Calculated properties

[PBEsol] Al2In2AsSb3 [Imm2, #44]: computed band-gap energy = 0.00 eV
[SCAN] cubic perovskite HfSrO3: computed band-gap energy = 4.21 eV [measured: band gap 6.1 eV (cubic perovskite)]
[LDA (VWN)] YPtBi [F-43m]: computed band-gap energy = 0.00 eV
[PBEsol] InLiSe2 [P3m1, #156] (remark: doubtful: the gap is so narrow that the bands may be crossed or inverted): computed band-gap energy = 0.14 eV [measured: InLiSe2 (Pna21): band gap 2.86 eV]
[PW91] tetragonal TiBaO3, biaxially strained by +0.8% in the (100) plane: computed band-gap energy = 1.78 eV [measured: unstrained TiBaO3 (tetragonal, P4mm): band gap 3.3 eV]
[GW (G0W0@PBE)] wurtzite ZnS [P6_3mc, #186]: computed band-gap energy = 3.44 eV [measured: band gap 3.91 eV (2H, 2 K, gap at Gamma)]
[LDA (VWN)] ZrHf4C5 [I4/mmm, #139], biaxially strained by -0.75% in the (001) plane: computed band-gap energy = 0.00 eV
[HSE06] Al2InAs2Sb [Imm2, #44], +0.8% uniaxial deformation along [010]: computed band-gap energy = 1.37 eV
[PBE] MnCdO2 [P4/mmm] (remark: not the ground state): computed band-gap energy = 0.00 eV
[PBEsol] AlRbO2 [Fd-3m, #227]: computed band-gap energy = 3.36 eV
[PBE0@PBE] W4S7Se [P3m1, #156]: computed band-gap energy = 1.85 eV
[HSE06@PBE] Li3PS2Se2 [Fmm2], -4.5% uniaxial strain along [001]: computed band-gap energy = 2.56 eV
[GW (G0W0@PBE)] GaAl3As4 [P-43m, #215]: computed band-gap energy = 1.68 eV [measured: Ga0.25Al0.75As (alloy, F-43m): band gap 2.0 eV (300 K, indirect, Schottky barrier photoresponse)]
[PBE] Hg4K3CsSb4 [P2/m, #10]: computed band-gap energy = 0.00 eV
[GW (G0W0@PBE)] ZnTe, biaxially strained by +2% in the (001) plane: computed band-gap energy = 1.74 eV [measured: unstrained ZnTe (F-43m): band gap 2.3 eV (bulk)]
[BLYP] PbTiO3 [Amm2]: computed band-gap energy = 2.56 eV
[HSE06@PBE] rutile-type ZrO2 [P42/mnm], -2.25% biaxial strain in the (001) plane, other dimensions held: computed band-gap energy = 5.73 eV [measured: unstrained ZrO2 (P21/c): band gap 5.5 eV]
[GW (G0W0@PBE)] MoWS4 [P-6m2, #187], biaxially strained by +1.5% in the (0001) plane: computed band-gap energy = 1.16 eV [measured: unstrained MoWS4 (alloy, P63/mmc): band gap 1.4 eV (photoluminescence at ambient conditions)]
[PBE0] Al2PAs [Pm, #6], fixed Ga2PAs cell: computed band-gap energy = 2.61 eV
[HSE06@PBE] Zr2SnBaO6 [I-42m, #121]: computed band-gap energy = 3.70 eV
[GLLB-SC] Sb2Se2Te, isolated sheet, -1.5% equibiaxial in-plane strain: computed band-gap energy = 1.61 eV
[rev-vdW-DF2] Au2SbBi [P4/mmm, #123]: computed band-gap energy = 0.00 eV
[AM05] TaYO4 [P-4m2, #115], external pressure of 3 GPa: computed band-gap energy = 2.26 eV [measured: TaYO4 (phase not stated) at ambient pressure: optical gap 5.1 eV (absorbance spectrum)]
[PBEsol] Ti3VO8 [Cmmm]: computed band-gap energy = 0.00 eV
[HSE06] LiNaSb2Se4 [Pmm2, #25], -1% uniaxial deformation along [001]: computed band-gap energy = 0.46 eV
[r²SCAN] LuNaS2 [R-3m, #166], +4.5% strain along the [1-100] axis, no transverse cell relaxation: computed band-gap energy = 2.76 eV
[HSEsol] cubic perovskite MgKH3, biaxially strained by +0.75% in the (001) plane: computed band-gap energy = 3.41 eV
[PBEsol] Zr5CN4 [C2/m, #12], biaxially strained by +1% in the (100) plane: computed band-gap energy = 0.00 eV
[PBE0@PBE] ferroelectric LiTaO3 [R3c], +0.5% biaxial strain in the (0001) plane: computed band-gap energy = 6.25 eV [measured: unstrained LiTaO3 (R3c): band gap 4.7 eV]
[LDA (VWN)] Ag2LaLi [P4/mmm, #123]: computed band-gap energy = 0.00 eV
[PBE0@PBE] Na2AlInSi4O12 [C2], +1.2% biaxial strain in the (001) plane: computed band-gap energy = 6.69 eV
[vdW-DF-cx] Zr4CuLiSb6 [I-42m, #121], -3% uniaxial deformation along [110]: computed band-gap energy = 0.00 eV